Calculated properties

Q: What does PBEsol give for marcasite-type iron diphosphide (+1.5% equibiaxial strain in (001))?
A: The cell parameter a is 4.996 angstrom, the lattice parameter b is 5.668 angstrom, the unit-cell edge length c is 2.667 angstrom, the mass density is 5.179 g/cm^3, the ⟨dNN⟩ is 2.247 angstrom and the minimum distance from Fe to its nearest neighbors is 2.247 angstrom.
In experiments on FeP2 (oP6, Pnnm), a = 4.99 Å (on the paper's own axes). In experiments on unstrained FeP2 (Pnnm), the density is 5.12 g/cm³ (X-ray).

Q: What does PBE give for wurtzite boron nitride (pressurized to 4 GPa)?
A: The mean atomic volume is 5.9 Å^3/atom.
Measurements on BN (F-43m) at ambient pressure find a volume of 5.91 Å³/atom (diffraction).

Task: estimate the SCAN result for K3SbTe4 (I-43m, No. 217).
Answer: ΔHf -0.77 eV/atom

Task: estimate the PBEsol result for LuTiSeO6 (P312).
Answer: ΔHf -2.32 eV/atom

Task: estimate the PBE0@PBE result for CdZn3S4 (P3m1).
Answer: computed bandgap 3.18 eV
In the lab, Cd0.25Zn0.75S (alloy, P63mc) shows a band gap of 3.2 eV (film, optical absorption).

Q: What does PET-OMat-S (machine-learned potential) give for AlCuSiSe4 (I-4, No. 82) (+3% equibiaxial strain in (001)) (remark: without LO-TO splitting)?
A: The highest-frequency Γ mode without LO–TO splitting is 384 cm⁻¹.

Q: What does r2SCAN give for Sn3Ga (Fm-3m, No. 225)?
A: The mean atomic volume is 25.1 Å^3/atom.

Task: estimate the PBE result for a sheet of Zn2SeTe (remark: doubtful: it includes the strain energy of another functional's geometry).
Answer: ΔHf -0.25 eV/atom

Q: What does PBE+U give for Ba2PdNiF9 (P21)?
A: The maximum local spin moment is 1.830 μB.

Task: estimate the MACE-MPA-0 (machine-learned potential) result for PbSrSn2O6 (Fm-3m).
Answer: bulk elastic modulus 133 GPa

Task: estimate the optB86b-vdW result for Co (Fm-3m).
Answer: mean atomic volume 10.6 Å^3/atom
When Co (Fm-3m) is measured, the volume is 11.13 Å³/atom (291 K, diffraction).

Task: estimate the r²SCAN+D3(BJ) result for SnHfSSe3 (P3m1, No. 156) (+1% equibiaxial strain in (0001)).
Answer: mean atomic volume 25.2 Å^3/atom